Simulation summary

| crystal | symmetry | method | remark | result | measured |
|---|---|---|---|---|---|
| hexagonal CO3Rb2 | No. 193 | PBE | doubtful: it includes the strain energy of another functional's geometry | ΔH_f -1.74 eV atom⁻¹ | CO3Rb2 (P21/c): formation enthalpy = -1.9623 eV/atom (298 K) |
| VMoO5 | I4mm | vdW-DF-C09 | - | mean atomic volume 16.4 A^3/atom | VMoO5 (P4/n): volume = 13.30 Å³/atom (diffraction) |